Simulation summary

Crystal, Space group, Theory, Remark, Result, expt.
Ca3Mn2O5, "Immm, #71", r2SCAN, -, magnetization M 0.68 μ_B/atom, -
VCo2Zn, P4/mmm, HSE06, -, V/N 11.4 Å³ per atom, -
CN, "Pnnm, #58", r2SCAN, without LO-TO splitting, maximum zone-center phonon frequency (no LO-TO splitting) 1348 cm⁻¹, "CN (Pbca): highest zone-centre phonon 2340 cm⁻¹ (20 K, Raman spectroscopy)"
RbAcS2, "P6_3/mmc, #194", r2SCAN, -, ΔE_f -2.20 eV atom⁻¹, -